Computed values

According to GW (G0W0@PBEsol), α-AlF3 in R-3c, no. 167 (+3% equibiaxial strain in (0001)) has a theoretical Eg (direct) of 12.24 eV. Experimentally, unstrained AlF3 (R-3c) has a band gap of 11.0 eV (approximate value).
At the PET-OMat-S (machine-learned potential) level, Hg3Zn3BeS7 in R3m, no. 160 (remark: without LO-TO splitting) shows a highest Γ-point phonon frequency of 586 cm⁻¹.
At the DFT-PBE level, ZrSi2N4 in Pm (-1.2% uniaxial strain along [010]) shows an atomic volume of 12.3 A^3/atom.
At the MACE-MPA-0 (machine-learned potential) level, CsAgO in I4/mmm (started as I-4m2) shows a heat of formation of -0.87 eV atom⁻¹.
According to DFT-PBEsol, BiSbSe3 in C2, no. 5 has a reciprocal of the direction-averaged inverse hole effective mass of 0.477 m_0.
At the DFT-PBE level, Cd3Ga2O6 in R3m (+3% uniaxial strain along [11-20]) shows an E_strain of 0.960 meV/atom and a uniaxial stress σ (positive in tension) of 0.709 GPa.
According to DFT-PBE, Ni5Pt3CoFe3 in Pmm2, no. 25 has a unit-cell parameter a of 3.687 angstrom, a lattice parameter b of 3.693 angstrom, a lattice parameter c of 10.99 angstrom, a ρ_calc of 12.26 g/cc and a nearest-neighbor distance averaged over all atoms of 2.558 angstrom.
At the rev-vdW-DF2 level, fcc Ta (remark: doubtful: the cell is unstable against strain in DFT) shows a c11 of 112.0 GPa, a c12 of 242.2 GPa and a c44 of 53.51 GPa.
At the PBEsol+D3 level, zinc blende AlP in F-43m, no. 216 (uniaxially strained by +1.6% along [110]) shows a theoretical band gap of 1.31 eV. In experiments on unstrained AlP (F-43m), the band gap is 2.5 eV (4 K, excitonic edge of the indirect gap).
At the DFT-PBEsol level, Ni2ZnO4 in Imma, no. 74 shows an atomic volume of 9.7 A^3/atom.
At the DFT-PBEsol level, Cd2Zr in Fd-3m, no. 227 shows a bulk modulus B of 97 GPa.
According to PET-OMat-S (machine-learned potential), TiSnBa2O6 in P4/mmm, no. 123 (uniaxially strained by +1% along [100]) has an atomic volume of 14.0 A^3/atom.
According to DFT-PBE, Al2Ni9Pd in P4/mmm, no. 123 (-3% equibiaxial strain in (001)) has a unit-cell parameter a of 3.492 angstrom, a lattice parameter c of 11.11 angstrom, a ρ_calc of 8.440 g/cc, a nearest-neighbor distance averaged over all atoms of 2.469 angstrom, a shortest Al nearest-neighbour distance of 2.469 angstrom and a longest Al–neighbour distance in the first coordination sphere of 2.524 angstrom.
According to DFT-PBE, In2B2N3P in Amm2, no. 38 (remark: doubtful: it includes the strain energy of another functional's geometry) has a heat of formation of 0.26 eV atom⁻¹.
According to DFT (LDA), W3TaS5Se3 in P3m1 has a DOS within ~0.4 eV of EF of 0.226 states/eV per atom.
According to DFT-PBEsol, Pb2TiSnO6 in P4/mmm has a lowest zone-center optical phonon frequency (negative if imaginary) of -169.8 cm⁻¹.